Computed values

Formula & Symmetry & expt. & Theory & Result \\
\hline
tetragonal Ag2CdTiS4 & I-42m, #121 & - & r2SCAN shifted to the HSE06 gap & ordinary-ray index of refraction at a wavelength of 589 nm 2.85; refractive index for 589 nm light polarised parallel to the c-axis 2.98 \\
rhombohedral Na3MnCr3S8 & R-3m, #166 & - & r2SCAN shifted to the HSE06 gap & ordinary-ray index of refraction at a wavelength of 589 nm 3.31; refractive index for 589 nm light polarised parallel to the c-axis 2.70 \\
orthorhombic KNa2CuBr4 & Cmcm, #63 & - & r2SCAN+rVV10 shifted to the HSE06 gap & refractive index along the a axis at 589 nm 1.78; refractive index nb at 589 nm 1.76; refractive index for 589 nm light polarised parallel to the c-axis 1.75 \\
trigonal Na2RhCuH6 & P-3m1, #164 & - & r2SCAN shifted to the HSE06 gap & ordinary-ray index of refraction at a wavelength of 589 nm 2.01; refractive index for 589 nm light polarised parallel to the c-axis 2.83 \\
trigonal PbBiPuO6 & P-31c, #163 & - & r2SCAN shifted to the HSE06 gap & ordinary-ray index of refraction at a wavelength of 589 nm 2.91; refractive index for 589 nm light polarised parallel to the c-axis 2.56 \\
triclinic CaZrTi2O7 & P-1, #2 & - & r2SCAN shifted to the HSE06 gap & refractive index for 589 nm light polarised at an angle of 22° to the a-axis 2.19; refractive index at 589 nm in a direction 52° from the b axis 2.21; refractive index at 589 nm at 15° to the c axis 2.28 \\
monoclinic InAl2As3 & Cc, #9 & - & r2SCAN+rVV10 shifted to the HSE06 gap & refractive index at 589 nm at 20° to the c axis 3.41; refractive index nb at 589 nm 3.44; refractive index for 589 nm light polarised at an angle of 40° to the a-axis 3.46 \\
hexagonal MoSe2 & P-6m2, #187 & MoSe2 (2H, P63/mmc): refractive index = 4.93 (at 590 nm, Kramers-Kronig reflectivity); MoSe2 (layered, uniaxial, P63/mmc): refractive index = 4.21 (at 1550 nm, in the basal plane, spectroscopic ellipsometry) & r2SCAN+rVV10 shifted to the HSE06 gap & ordinary-ray index of refraction at a wavelength of 589 nm 4.70; refractive index for 589 nm light polarised parallel to the c-axis 3.30 \\
YCuMgTe3 & P21/m & - & r2SCAN+rVV10 shifted to the HSE06 gap & refractive index for 589 nm light polarised at an angle of 40° to the a-axis 3.43; refractive index at 589 nm at 30° to the c axis 3.55; refractive index nb at 589 nm 3.56 \\
orthorhombic MgB7 & Imma, #74 & - & r2SCAN shifted to the HSE06 gap & refractive index along the a axis at 589 nm 3.07; refractive index nb at 589 nm 3.21; refractive index for 589 nm light polarised parallel to the c-axis 3.07 \\
monoclinic FeGeO3 & C2/c, #15 & - & r2SCAN+U shifted to the HSE06 gap & refractive index at 589 nm at 17° to the c axis 1.87; refractive index nb at 589 nm 1.89; refractive index for 589 nm light polarised at an angle of 39° to the a-axis 1.94 \\
orthorhombic SrPdS2 & Cmcm, #63 & - & r2SCAN shifted to the HSE06 gap & refractive index along the a axis at 589 nm 3.36; refractive index nb at 589 nm 2.41; refractive index for 589 nm light polarised parallel to the c-axis 3.29 \\
monoclinic NaTiVO5 & C2/c, #15 & - & r2SCAN shifted to the HSE06 gap & index of refraction at 589 nm approximately perpendicular to the bc-plane 2.15; refractive index nb at 589 nm 2.19; refractive index at 589 nm at 7° to the c axis 2.37 \\
RbH2PO3S & Cm & - & r2SCAN shifted to the HSE06 gap & refractive index for 589 nm light polarised at an angle of 33° to the a-axis 1.63; refractive index nb at 589 nm 1.65; refractive index at 589 nm at 16° to the c axis 1.77 \\
orthorhombic BaRhH3 & C2221, #20 & - & r2SCAN shifted to the HSE06 gap & refractive index along the a axis at 589 nm 3.36; refractive index nb at 589 nm 2.66; refractive index for 589 nm light polarised parallel to the c-axis 3.12 \\
Rb3Mn2Br4Cl3 & Immm & - & r2SCAN+U+rVV10 shifted to the HSE06 gap & refractive index along the a axis at 589 nm 1.77; refractive index nb at 589 nm 1.81; refractive index for 589 nm light polarised parallel to the c-axis 1.79 \\
NaSr2InCl8 & P2/m & - & r2SCAN+rVV10 shifted to the HSE06 gap & refractive index at 589 nm at 11° to the c axis 1.70; refractive index for 589 nm light polarised at an angle of 10° to the a-axis 1.70; refractive index nb at 589 nm 1.72 \\
orthorhombic Sc3SbO7 & Cmcm, #63 & - & r2SCAN shifted to the HSE06 gap & refractive index along the a axis at 589 nm 2.04; refractive index nb at 589 nm 2.05; refractive index for 589 nm light polarised parallel to the c-axis 2.03 \\
orthorhombic Nd3FeO6 & Cmc21, #36 & - & r2SCAN+U shifted to the HSE06 gap & refractive index along the a axis at 589 nm 2.02; refractive index nb at 589 nm 2.02; refractive index for 589 nm light polarised parallel to the c-axis 2.05 \\
monoclinic C5H9Br4FeN2 & P21, #4 & - & r2SCAN+rVV10 shifted to the HSE06 gap & refractive index for 589 nm light polarised at an angle of 30° to the a-axis 1.84; refractive index nb at 589 nm 1.85; refractive index at 589 nm at 30° to the c axis 1.88 \\
Rb2MoOCl5 & I4mm & - & r2SCAN+U+rVV10 shifted to the HSE06 gap & ordinary-ray index of refraction at a wavelength of 589 nm 1.92; refractive index for 589 nm light polarised parallel to the c-axis 1.96 \\
triclinic Sb4O2S3 & P-1, #2 & - & r2SCAN+rVV10 shifted to the HSE06 gap & refractive index at 589 nm in a direction 27° from the b axis 3.05; refractive index for 589 nm light polarised at an angle of 29° to the a-axis 3.36; refractive index at 589 nm at 36° to the c axis 3.96 \\
monoclinic Na3NdTm2Se6 & C2/m, #12 & - & r2SCAN+rVV10 shifted to the HSE06 gap & refractive index along c* at a wavelength of 589 nm 2.40; refractive index nb at 589 nm 2.58; refractive index along the a axis at 589 nm 2.58 \\
monoclinic Ba2Mn2As2O & C2/m, #12 & - & r2SCAN shifted to the HSE06 gap & refractive index nb at 589 nm 3.39; refractive index for 589 nm light polarised at an angle of 7° to the a-axis 3.44; index of refraction at 589 nm almost perpendicular to the ab-plane 3.87 \\